Computed values

- Ni$_2$Al$_2$Si (space group P-3m1): r2SCAN enthalpy of formation -0.59 eV per atom
- CoFe$_2$AsTe$_5$ (space group P-1): HSE06 calculated energy band gap 0.00 eV
- TiNbPd$_8$ (space group Amm2): r2SCAN net magnetic moment μ 0.00 μB/atom
- AcIn (space group Pm-3m), (2 1 1) facet: r2SCAN+rVV10 surface energy per unit area 0.93 J m-2
- Nb$_2$SnSb$_3$ (space group Cm): r2SCAN cell volume per atom 23.0 Å^3/atom
- Ge–35% Si alloy with B and Sn concentrations of 10^20.35 and 10^20 cm⁻³ respectively, grown at 900 °C and a hydrogen partial pressure of 10^0 bar: VASP (PBEsol with hybrid band edges) log₁₀(p/cm⁻³) 20.35, acceptor binding energy 0.0141 eV, solute supersaturation Δμ 0.527 eV
- potassium hexafluoronickelate(IV) (K$_2$NiF$_6$) (space group Fm-3m): r2SCAN+U enthalpy of formation -2.42 eV per atom; vs expt.: formation enthalpy -1963 kJ/mol (at 298 K, by solution calorimetry)
- Cs$_2$BaW$_2$O$_8$ (space group R-3m): PBEsol enthalpy of formation -2.44 eV per atom